CH7N7O4 (P-1): theory against experiment

Volume
- calculated, r2SCAN+rVV10: 8.87 Å³/atom
- expt.: 9.66 Å³/atom (293 K, diffraction)